| Formula | Symmetry | System | Theory | Remark | Result | experiment |
|---|---|---|---|---|---|---|
| MoW3S8 | Imm2 | uniaxial strain ∥ [100]: -0.5% | rev-vdW-DF2 | - | m_h* (harmonic average over directions) 0.725 m_e; energy difference ΔE with respect to the unstrained lattice 0.358 meV/atom; longitudinal stress in uniaxial tension (+) or compression (−) -1.150 GPa | - |
| Ti2NbMn3 | P4/mmm | -0.75% uniaxial strain along [001] | PET-OMat-S (machine-learned potential) | - | energy difference ΔE with respect to the unstrained lattice 0.652 meV/atom; longitudinal stress in uniaxial tension (+) or compression (−) -1.993 GPa | - |
| Ru2CoPt4Cu | P4/mmm | under biaxial strain of -1% in the (001) plane | DFT (PBEsol) | - | (001) out-of-plane strain 1.101 % | - |
| Sn2HfO4 | P42/mbc | - | DFT (PBEsol) | - | electron band mass 0.45 m_e | - |
| Ba4AsTe2Br | I4/mmm | at the lattice parameters of Ba4SbTe2Br | DFT (PBEsol) | - | c33 52.51 GPa; c44 11.11 GPa; Hill-averaged Poisson ratio 0.244; longitudinal sound speed in the polycrystalline material 3.103 km/s; shear sound speed (polycrystalline) 1.806 km/s; Debye temperature from elastic constants 172.8 K | - |
| C9H4IN3S2 | P2_1/c | - | HSE06+D3 | - | density ρ 2.106 g/cm3; mean NN distance 1.302 Å; length of lattice vector a 4.841 Å; b-axis lattice constant 21.04 Å; c-axis lattice parameter 10.72 Å; cell angle beta (conventional cell) 94.14 degrees | - |
| PdTe2Br6 | P-1 | - | r2SCAN+D3(BJ) | - | G_Hill 5.02 GPa; Young's modulus (Voigt–Reuss–Hill average) 13.14 GPa; Hill-averaged Poisson ratio 0.308 | - |
| AsSeBr | P3m1 | - | r2SCAN+rVV10 | - | electron band mass 0.43 m_e | - |
| Mg2Ge2Sb3P | C2 | - | MACE-MPA-0 (machine-learned potential) | - | V/N 29.0 A^3/atom | - |
| Co2Ru4Ni6Cu3 | C2/m | uniaxial strain ∥ [010]: -1.5% | N12 | - | DOS near E_F (about ±0.4 eV) 1.241 states/eV per atom; spin polarization near the Fermi level -6.44 %; maximum site-projected spin moment 0.592 μ_B | - |
| Mg2Cu4SiGeS6Se2 | Cm | at 15 GPa | DSH | - | computed E_g (direct) 2.412 eV | - |
| Fe2Pt | C2/m | - | DFT (PBEsol) | - | net spin moment 1.90 μ_B/atom | - |
| MgVO3 | R-3 | without spin polarization | DFT (r2SCAN) | - | V/N 9.8 A^3/atom | MgVO3 (Cmmm): volume = 13.88 Å³/atom (diffraction) |
| SrSnO3 | Imma | +2% (100) biaxial strain, out-of-plane dimension fixed | DFT (PBEsol) | doubtful | m_h* (harmonic average over directions) 1.698 m_e | - |
| SrCuSCl | P4/nmm | - | OFR2 | - | electron band mass 0.41 m_e | - |
| spinel ZnGa2O4 | - | under biaxial strain of +1% in the (001) plane | DFT (r2SCAN) | - | electron band mass 0.26 m_e | - |
| SrAu2F12 | P-4m2 | - | PET-MAD-S 1.6+D3(BJ) (machine-learned potential) | without LO-TO splitting | top zone-centre optical mode 648 cm⁻¹ | - |
| Ba2Zr2O5 | P4/mmm | - | DFT (r2SCAN) | - | bulk modulus K 117 GPa | - |
| Ta3Ti2W3 | Immm | uniaxial strain ∥ [001]: -1.6% | hybrid DFT (HSE06) | - | DOS near E_F (about ±0.2 eV) 0.739 states/eV per atom; energy difference ΔE with respect to the unstrained lattice 2.653 meV/atom; longitudinal stress in uniaxial tension (+) or compression (−) -2.770 GPa | - |
| Ta2Ni5Pd5 | Pmmm | under uniaxial strain of -3% in the [010] direction, other dimensions fixed | DFT (PBEsol) | - | computed E_g 0.00 eV | - |
| La2Sb2O4I3Br | I4mm | - | DSH | - | computed E_g (direct) 2.949 eV | - |
| Mg2PbF6 | P-31m | - | DFT (r2SCAN) | - | bulk modulus K 77 GPa | - |
| Lu2CS | R-3m | at the lattice parameters of Y2CS | DFT (r2SCAN) | - | mean NN distance 2.598 Å; mean distance between the lutetium site and the 6 closest atoms 2.681 Å | - |
| TiW2CrN4 | P3m1 | P3m1 chemical order, 9% hetero-pairs | DFT (PBEsol) | - | V/N 9.4 A^3/atom | - |